Calculated properties

## TlCdRhCl$_6$ (space group P312), (10$\bar{1}$0) in-plane biaxial strain of +0.5%
r2SCAN results
remark: without LO-TO splitting
ω$_{max}$(Γ): 308 1/cm

## Be$_2$ZnCdS$_4$ (space group Pc)
HSE06 results
remark: without LO-TO splitting
ω$_{max}$(Γ): 571 1/cm

## copper(II) oxide (CuO) (space group P4$_2$/mmc)
PBEsol results
remark: without LO-TO splitting
ω$_{max}$(Γ): 538 1/cm
experimental value: CuO (monoclinic (tenorite), C2/c): highest zone-centre phonon = 625 cm⁻¹ (powder, 300 K, Raman spectroscopy)

## MoHf$_2$C$_3$ (space group P3m1)
PBEsol results
remark: without LO-TO splitting
ω$_{max}$(Γ): 711 1/cm

## Nb$_2$Ru$_3$Co (space group R$\bar{3}$m)
PBEsol results
remark: without LO-TO splitting
ω$_{max}$(Γ): 326 1/cm

## magnesium fluoride (MgF$_2$) (space group Pa$\bar{3}$)
r2SCAN results
remark: without LO-TO splitting
ω$_{max}$(Γ): 475 1/cm
experimental value: MgF2 (P42/mnm): highest zone-centre phonon = 515 cm⁻¹ (polarized Raman scattering at room temperature)

## MgAu2Al (space group P4/mmm)
HSE06 results
remark: without LO-TO splitting
ω$_{max}$(Γ): 263 1/cm

## LiVPtZn (space group F$\bar{4}$3m)
PET-OMat-S (machine-learned potential) results
remark: without LO-TO splitting
ω$_{max}$(Γ): 422 1/cm

## ZrMoSe$_2$Te$_2$ (space group P2/m)
rVV10 results
remark: without LO-TO splitting
ω$_{max}$(Γ): 246 1/cm

## BaMgIn$_2$ (space group Fm$\bar{3}$m)
LDA results
remark: without LO-TO splitting
ω$_{max}$(Γ): 140 1/cm

## KLi5H4At2 (space group C222)
PBEsol results
remark: without LO-TO splitting
ω$_{max}$(Γ): 901 1/cm

## Pd2Si (space group Fm-3m)
MACE-MPA-0 (machine-learned potential) results
remark: without LO-TO splitting
ω$_{max}$(Γ): 293 1/cm

## NiAuAl$_2$ (space group P3m1)
HSE06 results
remark: without LO-TO splitting
ω$_{max}$(Γ): 362 1/cm

## SiSnO4 (space group P21/c)
PBEsol results
remark: without LO-TO splitting
ω$_{max}$(Γ): 819 1/cm

## Rb4HCl2Br (space group P2/m)
PBEsol results
remark: without LO-TO splitting
ω$_{max}$(Γ): 435 1/cm

## CaYB2O6 (space group R-3), on the lattice of BaYB2O6
r2SCAN results
remark: without LO-TO splitting
ω$_{max}$(Γ): 1160 1/cm

## Ba$_4$N$_2$HBr (space group R$\bar{3}$m), (0001) in-plane biaxial strain of +0.75%
r2SCAN results
remark: without LO-TO splitting
ω$_{max}$(Γ): 719 1/cm

## CdZnS$_2$ (space group R3m)
PBEsol results
remark: without LO-TO splitting
ω$_{max}$(Γ): 334 1/cm

## RhAl$_3$S$_6$ (space group R$\bar{3}$), under uniaxial strain of +1.6% in the [0001] direction, other dimensions fixed
r2SCAN results
remark: without LO-TO splitting
ω$_{max}$(Γ): 391 1/cm

## TaTi$_3$Au$_2$ (space group Amm2)
HSE06 results
remark: without LO-TO splitting
ω$_{max}$(Γ): 297 1/cm

## LuPb (space group Cmcm), same cell size and shape as ScPb
PET-MAD-S 1.6 (machine-learned potential) results
remark: without LO-TO splitting
ω$_{max}$(Γ): 142 1/cm

## nickel germanide (NiGe) (space group P4/nmm)
HSE06 results
remark: without LO-TO splitting
ω$_{max}$(Γ): 279 1/cm

## TaIrAuNi (space group I$\bar{4}$m2)
r2SCAN results
remark: without LO-TO splitting
ω$_{max}$(Γ): 193 1/cm

## Y$_2$HfGa$_5$ (space group I4mm)
PET-OMat-S (machine-learned potential) results
remark: without LO-TO splitting
ω$_{max}$(Γ): 229 1/cm

## Mo$_2$ZrN (space group Cmmm)
r2SCAN results
remark: without LO-TO splitting
ω$_{max}$(Γ): 551 1/cm

## Au2AgIn2Sn (space group P-4m2), -2.25% biaxial strain in the (001) plane, other dimensions held
PBEsol results
remark: without LO-TO splitting
ω$_{max}$(Γ): 170 1/cm

## RbCa$_2$Cl$_5$ (space group Immm)
LDA results
remark: without LO-TO splitting
ω$_{max}$(Γ): 283 1/cm

## KCuF$_2$ (space group R$\bar{3}$m)
PBEsol results
remark: without LO-TO splitting
ω$_{max}$(Γ): 605 1/cm

## FrCs$_3$Br$_4$ (space group Cmmm)
PET-MAD-S 1.6 (machine-learned potential) results
remark: without LO-TO splitting
ω$_{max}$(Γ): 72 1/cm

## BaCaIrAgN (space group Imma), (001) in-plane biaxial strain of -1%
PBEsol results
remark: without LO-TO splitting
ω$_{max}$(Γ): 932 1/cm

## Ga2Al2AsBi3 (space group P3m1)
PBEsol results
remark: without LO-TO splitting
ω$_{max}$(Γ): 293 1/cm

## Fr$_2$MoOI$_5$ (space group I4mm), uniaxially strained by -4.5% along [110]
HSE06 results
remark: not the ground state; without LO-TO splitting
ω$_{max}$(Γ): 1025 1/cm